First-principles data

tetragonal InSc2Zr [#123]
functional: r²SCAN
remark: metallic, and in good metals electrons carry most of the heat
electronic thermal conductivity by Wiedemann Franz at 300 K: 17 W/(m K)
bulk over shear modulus: 1.61
longitudinal sound speed: 5.05 km/s
transverse sound speed: 2.94 km/s
mean sound speed: 3.27 km/s
Debye temperature: 342 K
minimum lattice thermal conductivity: 0.75 W/(m K)

4H-Cu [P63/mmc]
functional: r²SCAN
remark: metallic, and in good metals electrons carry most of the heat
electronic thermal conductivity by Wiedemann Franz at 300 K: 370 W/(m K)
bulk over shear modulus: 2.93
longitudinal sound speed: 5.08 km/s
transverse sound speed: 2.46 km/s
mean sound speed: 2.76 km/s
Debye temperature: 365 K
minimum lattice thermal conductivity: 1.1 W/(m K)
measured: Cu (Fm-3m): longitudinal speed of sound 5.01 km/s (approximate), transverse speed of sound 2.25 km/s (torsion wave in bar), mean speed of sound 2.612 km/s (Debye average of CRC Handbook measured speeds), Debye temperature 343 K (calorimetric, low temperature)

orthorhombic BaNi2Si2 [#63]
functional: r²SCAN
remark: metallic, and in good metals electrons carry most of the heat
electronic thermal conductivity by Wiedemann Franz at 300 K: 28 W/(m K)
bulk over shear modulus: 1.73
longitudinal sound speed: 4.84 km/s
transverse sound speed: 2.77 km/s
mean sound speed: 3.08 km/s
Debye temperature: 339 K
minimum lattice thermal conductivity: 0.79 W/(m K)

orthorhombic AgCa2Pd2 [#71]
functional: r²SCAN
remark: metallic, and in good metals electrons carry most of the heat
electronic thermal conductivity by Wiedemann Franz at 300 K: 100 W/(m K)
bulk over shear modulus: 2.89
longitudinal sound speed: 4.08 km/s
transverse sound speed: 1.99 km/s
mean sound speed: 2.23 km/s
Debye temperature: 238 K
minimum lattice thermal conductivity: 0.57 W/(m K)

tetragonal Al2PtSiSr [#107]
functional: r²SCAN
remark: metallic, and in good metals electrons carry most of the heat
electronic thermal conductivity by Wiedemann Franz at 300 K: 44 W/(m K)
bulk over shear modulus: 1.79
longitudinal sound speed: 5.13 km/s
transverse sound speed: 2.91 km/s
mean sound speed: 3.23 km/s
Debye temperature: 357 K
minimum lattice thermal conductivity: 0.84 W/(m K)

tetragonal CuIr [#129]
functional: r²SCAN
remark: metallic, and in good metals electrons carry most of the heat
electronic thermal conductivity by Wiedemann Franz at 300 K: 49 W/(m K)
bulk over shear modulus: 2.14
longitudinal sound speed: 4.87 km/s
transverse sound speed: 2.61 km/s
mean sound speed: 2.92 km/s
Debye temperature: 370 K
minimum lattice thermal conductivity: 1.0 W/(m K)

tetragonal HfPdPtZn [#119]
functional: r²SCAN
remark: metallic, and in good metals electrons carry most of the heat
electronic thermal conductivity by Wiedemann Franz at 300 K: 18 W/(m K)
bulk over shear modulus: 3.20
longitudinal sound speed: 4.27 km/s
transverse sound speed: 2.01 km/s
mean sound speed: 2.26 km/s
Debye temperature: 268 K
minimum lattice thermal conductivity: 0.73 W/(m K)

ScRhSi [Pnma]
functional: r²SCAN
remark: metallic, and in good metals electrons carry most of the heat
electronic thermal conductivity by Wiedemann Franz at 300 K: 16 W/(m K)
bulk over shear modulus: 1.93
longitudinal sound speed: 6.62 km/s
transverse sound speed: 3.66 km/s
mean sound speed: 4.08 km/s
Debye temperature: 483 K
minimum lattice thermal conductivity: 1.2 W/(m K)

cubic Cu3S4Ti [#215]
functional: r²SCAN
remark: metallic, and in good metals electrons carry most of the heat
electronic thermal conductivity by Wiedemann Franz at 300 K (PBEsol): 5.5 W/(m K)
bulk over shear modulus: 2.40
longitudinal sound speed: 4.00 km/s
transverse sound speed: 2.07 km/s
mean sound speed: 2.32 km/s
Debye temperature: 253 K
minimum lattice thermal conductivity: 0.61 W/(m K)

trigonal C2Hf3S2Sc [#156]
functional: r²SCAN
remark: metallic, and in good metals electrons carry most of the heat
electronic thermal conductivity by Wiedemann Franz at 300 K: 21 W/(m K)
bulk over shear modulus: 1.33
longitudinal sound speed: 6.03 km/s
transverse sound speed: 3.69 km/s
mean sound speed: 4.08 km/s
Debye temperature: 493 K
minimum lattice thermal conductivity: 1.2 W/(m K)

SmNi2As2 [P4/nmm]
functional: r²SCAN
remark: metallic, and in good metals electrons carry most of the heat
electronic thermal conductivity by Wiedemann Franz at 300 K: 25 W/(m K)
bulk over shear modulus: 2.39
longitudinal sound speed: 4.91 km/s
transverse sound speed: 2.54 km/s
mean sound speed: 2.85 km/s
Debye temperature: 335 K
minimum lattice thermal conductivity: 0.87 W/(m K)

delafossite palladium cobalt oxide [#166]
functional: r²SCAN+U
remark: metallic, and in good metals electrons carry most of the heat
electronic thermal conductivity by Wiedemann Franz at 300 K (r2SCAN): 140 W/(m K)
bulk over shear modulus: 2.33
longitudinal sound speed: 6.69 km/s
transverse sound speed: 3.50 km/s
mean sound speed: 3.91 km/s
Debye temperature: 536 K
minimum lattice thermal conductivity: 1.6 W/(m K)
measured: Debye temperature 310 K (along c, from out-of-plane resistivity)

hexagonal dihafnium selenide [#194]
functional: r²SCAN
remark: metallic, and in good metals electrons carry most of the heat
electronic thermal conductivity by Wiedemann Franz at 300 K: 12 W/(m K)
bulk over shear modulus: 1.69
longitudinal sound speed: 4.39 km/s
transverse sound speed: 2.52 km/s
mean sound speed: 2.80 km/s
Debye temperature: 303 K
minimum lattice thermal conductivity: 0.69 W/(m K)

monoclinic AlNi6Zn5 [#10]
functional: r²SCAN
remark: metallic, and in good metals electrons carry most of the heat
electronic thermal conductivity by Wiedemann Franz at 300 K (PBEsol): 170 W/(m K)
bulk over shear modulus: 2.29
longitudinal sound speed: 5.67 km/s
transverse sound speed: 2.98 km/s
mean sound speed: 3.33 km/s
Debye temperature: 438 K
minimum lattice thermal conductivity: 1.3 W/(m K)

Sc5AsTe5 [C2/m]
functional: r²SCAN+rVV10
remark: metallic, and in good metals electrons carry most of the heat
electronic thermal conductivity by Wiedemann Franz at 300 K (r2SCAN): 18 W/(m K)
bulk over shear modulus: 1.51
longitudinal sound speed: 4.59 km/s
transverse sound speed: 2.73 km/s
mean sound speed: 3.02 km/s
Debye temperature: 303 K
minimum lattice thermal conductivity: 0.64 W/(m K)

orthorhombic Al2GaGe2RhSc3 [#38]
functional: r²SCAN
remark: metallic, and in good metals electrons carry most of the heat
electronic thermal conductivity by Wiedemann Franz at 300 K: 17 W/(m K)
bulk over shear modulus: 1.42
longitudinal sound speed: 6.35 km/s
transverse sound speed: 3.83 km/s
mean sound speed: 4.23 km/s
Debye temperature: 488 K
minimum lattice thermal conductivity: 1.2 W/(m K)

orthorhombic Pd4Sc5Si6 [#71]
functional: r²SCAN
remark: metallic, and in good metals electrons carry most of the heat
electronic thermal conductivity by Wiedemann Franz at 300 K: 14 W/(m K)
bulk over shear modulus: 1.77
longitudinal sound speed: 6.51 km/s
transverse sound speed: 3.70 km/s
mean sound speed: 4.11 km/s
Debye temperature: 480 K
minimum lattice thermal conductivity: 1.2 W/(m K)

cubic Ge2Ir [#225]
functional: r²SCAN
remark: metallic, and in good metals electrons carry most of the heat
electronic thermal conductivity by Wiedemann Franz at 300 K: 33 W/(m K)
bulk over shear modulus: 6.27
longitudinal sound speed: 4.20 km/s
transverse sound speed: 1.52 km/s
mean sound speed: 1.73 km/s
Debye temperature: 199 K
minimum lattice thermal conductivity: 0.60 W/(m K)

tetragonal CNO2Sc4 [#139]
functional: r²SCAN
remark: metallic, and in good metals electrons carry most of the heat
electronic thermal conductivity by Wiedemann Franz at 300 K: 49 W/(m K)
bulk over shear modulus: 1.28
longitudinal sound speed: 9.60 km/s
transverse sound speed: 5.94 km/s
mean sound speed: 6.55 km/s
Debye temperature: 864 K
minimum lattice thermal conductivity: 2.3 W/(m K)

Mg3ZrRh4 [R-3m]
functional: r²SCAN
remark: metallic, and in good metals electrons carry most of the heat
electronic thermal conductivity by Wiedemann Franz at 300 K: 110 W/(m K)
bulk over shear modulus: 2.14
longitudinal sound speed: 5.47 km/s
transverse sound speed: 2.94 km/s
mean sound speed: 3.28 km/s
Debye temperature: 392 K
minimum lattice thermal conductivity: 1.0 W/(m K)

tetragonal RuTa2W2 [#139]
functional: r²SCAN
remark: metallic, and in good metals electrons carry most of the heat
electronic thermal conductivity by Wiedemann Franz at 300 K: 24 W/(m K)
bulk over shear modulus: 2.58
longitudinal sound speed: 4.99 km/s
transverse sound speed: 2.52 km/s
mean sound speed: 2.83 km/s
Debye temperature: 333 K
minimum lattice thermal conductivity: 0.87 W/(m K)

orthorhombic Ta3W [#71]
functional: r²SCAN
remark: metallic, and in good metals electrons carry most of the heat
electronic thermal conductivity by Wiedemann Franz at 300 K: 61 W/(m K)
bulk over shear modulus: 2.84
longitudinal sound speed: 4.39 km/s
transverse sound speed: 2.15 km/s
mean sound speed: 2.41 km/s
Debye temperature: 277 K
minimum lattice thermal conductivity: 0.72 W/(m K)

hexagonal Ge2Ni6Si [#189]
functional: r²SCAN
remark: metallic, and in good metals electrons carry most of the heat
electronic thermal conductivity by Wiedemann Franz at 300 K (PBEsol): 44 W/(m K)
bulk over shear modulus: 3.40
longitudinal sound speed: 5.56 km/s
transverse sound speed: 2.55 km/s
mean sound speed: 2.88 km/s
Debye temperature: 379 K
minimum lattice thermal conductivity: 1.2 W/(m K)

La2PSe [R-3m]
functional: r²SCAN+rVV10
remark: metallic, and in good metals electrons carry most of the heat
electronic thermal conductivity by Wiedemann Franz at 300 K (r2SCAN): 35 W/(m K)
bulk over shear modulus: 1.77
longitudinal sound speed: 4.83 km/s
transverse sound speed: 2.74 km/s
mean sound speed: 3.05 km/s
Debye temperature: 299 K
minimum lattice thermal conductivity: 0.62 W/(m K)